Relaxed structures from a DFT study of interstitial P in C (Fd-3m)

They can include metastable forms and reference structures, such as a clean host or a free molecule. Learned potentials proposed many of the starting structures, and made any amorphous part.

A periodic cell (C128P, charge +2, net moment 1 μB), relaxed in r2SCAN with forces of up to 0.57 eV/Å left:
129
Lattice="7.1195 -7.1195 0 7.1195 0 7.1195 0 -7.1195 7.1195" pbc="T T T"
C 6.683 -5.784 1.332
C 1.307 -0.398 1.323
C 5.108 -3.871 1.368
C 3.004 -2.079 1.405
C 3.941 -4.195 2.134
C 7.539 -8.425 2.214
C 5.818 -6.735 2.198
C 3.969 -5.482 2.184
C 2.12 -2.993 2.254
C 6.677 -7.567 3.103
C 4.929 -5.925 3.115
C 8.445 -5.76 3.106
C 6.687 -3.974 3.112
C 1.274 -2.159 3.124
C 4.905 -2.148 3.126
C 3.103 -0.392 3.121
C 3.041 -3.77 3.159
C 7.545 -10.205 3.995
C 5.775 -8.448 3.992
C 9.322 -8.407 4.005
C 3.978 -6.719 4.016
C 7.55 -6.652 3.99
C 2.228 -4.856 3.971
C 5.753 -4.876 3.961
C 3.992 -3.008 4.04
C 6.674 -9.328 4.877
C 4.888 -7.551 4.879
C 8.438 -7.533 4.888
C 3.115 -5.758 4.866
C 6.653 -5.763 4.871
C 10.225 -5.776 4.876
C 1.33 -3.974 4.877
C 4.87 -3.979 4.866
C 8.435 -3.988 4.88
C 3.103 -2.166 4.907
C 6.667 -2.201 4.884
C 4.888 -0.411 4.893
C 3.99 -8.405 5.747
C 7.561 -11.988 5.769
C 5.793 -10.208 5.755
C 9.337 -10.207 5.772
C 7.554 -8.431 5.772
C 11.114 -8.433 5.774
C 9.329 -6.66 5.772
C 2.211 -6.644 5.761
C 5.77 -6.648 5.766
C 3.993 -4.87 5.761
C 7.543 -4.878 5.768
C 5.774 -3.1 5.762
C 4.959 -9.223 6.577
C 10.221 -7.579 6.641
C 10.159 -4.084 6.61
C 6.679 -11.1 6.664
C 8.445 -9.328 6.658
C 3.102 -7.52 6.655
C 6.675 -7.524 6.659
C 1.327 -5.757 6.657
C 4.885 -5.756 6.655
C 8.425 -5.782 6.665
C 11.997 -5.775 6.678
C 3.105 -3.985 6.656
C 6.662 -3.987 6.657
C 4.886 -2.218 6.653
C 8.437 -2.201 6.667
C 6.667 -0.428 6.665
C 7.554 -13.769 7.549
C 9.334 -11.99 7.548
C 11.114 -10.223 7.546
C 9.33 -8.455 7.548
C 12.901 -8.464 7.541
C 2.18 -8.381 7.549
C 5.801 -8.39 7.548
C 11.118 -6.748 7.509
C 3.992 -6.637 7.547
C 5.773 -4.872 7.548
C 5.81 -12.011 7.577
P 3.983 -10.172 7.551
C 7.565 -10.207 7.555
C 7.547 -6.657 7.552
C 9.309 -4.925 7.566
C 7.552 -3.1 7.552
C 8.448 -11.106 8.441
C 6.707 -9.282 8.447
C 10.223 -9.343 8.439
C 8.423 -7.577 8.441
C 12.019 -7.603 8.427
C 4.888 -7.516 8.441
C 10.156 -5.975 8.387
C 3.105 -5.755 8.44
C 6.664 -5.76 8.44
C 4.885 -3.988 8.439
C 6.667 -2.215 8.442
C 8.437 -3.98 8.46
C 9.331 -13.758 9.333
C 7.562 -11.994 9.336
C 11.114 -11.992 9.332
C 9.333 -10.224 9.334
C 12.893 -10.223 9.33
C 11.112 -8.468 9.331
C 7.562 -8.428 9.336
C 9.28 -6.746 9.34
C 5.776 -6.639 9.336
C 7.55 -4.874 9.335
C 5.878 -10.125 9.371
C 3.991 -8.374 9.362
C 10.224 -11.109 10.224
C 8.443 -9.335 10.226
C 12.006 -9.341 10.224
C 10.208 -7.599 10.232
C 6.673 -7.528 10.225
C 4.885 -5.757 10.225
C 8.45 -5.766 10.21
C 6.663 -3.985 10.226
C 11.113 -13.763 11.119
C 9.332 -11.995 11.114
C 12.895 -11.994 11.115
C 7.558 -10.219 11.123
C 11.112 -10.224 11.115
C 9.324 -8.46 11.121
C 5.786 -8.402 11.126
C 7.558 -6.645 11.116
C 12.005 -11.108 12.003
C 10.224 -9.337 12.005
C 8.445 -7.545 12.001
C 6.668 -5.757 12.008
C 12.899 -13.77 12.902
C 11.111 -12.027 12.876
C 9.309 -10.224 12.883
C 7.552 -8.432 12.892
